| Compound | Symmetry | Case | measured | Method | Remark | Computed minimum vertical band gap [eV] |
|---|---|---|---|---|---|---|
| BN | - | nanosheet, strained +3% along both in-plane axes | - | HSE06 | - | 5.890 |
| ZrHf2O6 | Immm | - | - | HSE06@PBE | - | 5.460 |
| YLiF4 | R-3m | - | YLiF4 (scheelite, I41/a): band gap = 10.3 eV (single crystal) | HSE06@PBE | - | 8.942 |
| GaCuI4 | I-4 | - | - | HSEsol | - | 2.860 |
| AlInZn3O6 | R3m | under biaxial strain of -1% in the (0001) plane | - | LDA | - | 1.400 |
| Ti3ZrO8 | C222 | sheared by +2.4% between the [100] and [010] axes | - | GFN1-xTB (tight binding) | doubtful: the cells may differ in a second way, such as a distortion that only some of them made, so their differences needn't come from the stated change | 1.913 |
| SnGeF8 | C2/m | uniaxial ε_[010] = +2%, ε⊥ = 0 | - | PBE0@PBE | - | 6.675 |
| AlIn2Sb3 | I-4m2 | - | - | PBE0@PBE | - | 1.442 |
| Zn3CdO4 | Amm2 | at the lattice parameters of MgZn3O4 | Zn3CdO4 (alloy, P63mc): band gap = 2.46 eV (film, near-band-edge luminescence) | PBE | - | 0.392 |
| Li2SbNbO6 | R-3 | - | - | PBE | - | 3.357 |
| Bi2Te3 | - | sheet, +2.25% biaxial strain in its plane | - | PBE | - | 1.130 |
| Ti2SnO6 | C2 | +1.5% biaxial strain in (001), no Poisson relaxation | - | PBEsol | - | 3.670 |